DFT results

DFT (r2SCAN) run on BaCa₂PSb [P4mm] finished: V/N = 38.4 Å^3/atom
PBEsol+U run on anatase titanium dioxide finished: V/N = 11.6 Å^3/atom; vs experiment: volume 11.36 Å³/atom (diffraction)